Computed values

Formula	Space group	Case	Theory	Remark	Calculated electronic band gap [eV]	experiment
tin difluoride	Fm-3m	in the unit cell of PbF2	DFT (PBE)	-	3.38	-
ScPb2SbO6	P4/mmm	+3.6% biaxial (100) strain at constant perpendicular cell length	HSE06 hybrid DFT	-	3.24	-
CuScF4	R-3m	-	DFT (PBE)	-	0.79	-
KTlSnF6	P3m1	-	HSE06@PBE	-	5.99	-
ReAl	P4/mmm	in the unit cell of MnAl	r²SCAN+rVV10	-	0.00	-
Mg5ZnO6	P2/m	-	RPBE	-	3.60	-
GeSi3O8	P2/m	-3.6% strain applied along the [100] axis	GW (G0W0 from PBE)	-	6.20	-
Al3GaO6	R3	-	DFT (PBE)	-	4.55	Al3GaO6 (alloy, R-3c): band gap 7.88 eV (film, XPS energy-loss onset)
GaB5N3P3	P3m1	under 1.5 GPa pressure	GFN1-xTB (tight binding)	-	0.00	-
Pb2CdSe3	P-3m1	-	DFT (PBEsol)	-	0.48	-
zinc telluride	P63mc	biaxial ε_∥ = +2%, (0001) plane	HSE06@PBE	-	1.94	unstrained ZnTe (F-43m): band gap 2.26 eV (bulk)
hafnium germanate	Cmmm	+5.4% [001]/[100] shear strain	HSEsol	-	3.17	-
WSSe	P-6m2	-	HSE06 hybrid DFT	-	1.20	WSSe (P3m1): optical gap 1.9 eV (film, 1 layer, 0 K, photoluminescence)
Cu6TeSe5	P3m1	-1% biaxial strain in the (0001) plane	DFT (PBE)	-	0.00	-
MgZrInC	P-6m2	-	LAK	-	0.00	-
Nb2CrSe4	C2/m	+2% strain applied along the [100] axis	BLYP	doubtful	0.00	-
Sn2TeSe	Pmc21	-	HSE06 hybrid DFT	-	0.83	-
Ba2BiNbO6	Pmm2	-	DFT (PBEsol)	-	1.37	Ba2BiNbO6 (double perovskite, R-3): band gap 2.8 eV (film, 300 K, UV-vis-NIR absorption)
Sn3MgO4	Amm2	-	PBE+D3(BJ)	-	0.89	-
CuInS2	I-42d	on the lattice of CuGaS2	DFT (PBEsol)	-	0.37	unstrained CuInS2 (chalcopyrite, I-42d): band gap 1.5 eV (298 K)
Cd2HgS2Se	P3m1	biaxial ε_∥ = +1.6%, (0001) plane	HSE06@PBE	-	0.95	-
Sr2ZrSnO6	I4/m	+1.6% strain applied along the [001] axis	HSE06@PBE	-	5.95	-
tetragonal barium metatitanate	P4mm	-	WC	-	1.77	band gap 3.22 eV (perovskite)
argutite (germanium(IV) oxide)	-	-	optB88-vdW	-	1.11	optical gap 5.35 eV (rutile, direct-allowed transition)
FeCo2Ni	C2/m	+1.5% strain applied along the [010] axis	DFT (PBE)	-	0.00	-
dilithium oxide	Fm-3m	biaxial ε_∥ = -1.6%, (111) plane	HSE06@PBE	-	6.69	unstrained Li2O (Fm-3m): band gap 8.0 eV (single crystal)
MnP-type FeP	Pnma	+2.25% shear strain between [010] and [001]	PW91	-	0.00	-
BaNiS2	P4/nmm	-2% strain applied along the [110] axis	RPBE	-	0.00	-
CuCdGa4Bi4	C222	under 4.5 GPa pressure	DFT (PBE)	-	0.00	-
WMo3S8	Pmm2	+3% biaxial strain in the (010) plane, other dimensions held	HSE06@PBE	-	0.92	-
B1 lithium chloride	-	-	r2SCAN meta-GGA	-	7.44	band gap 9.5 eV (NaCl structure, approximate value)
hexagonal close-packed elemental rubidium	-	-	DFT-LDA	-	0.00	Rb (Im-3m): band gap 0 eV (a metal, no gap)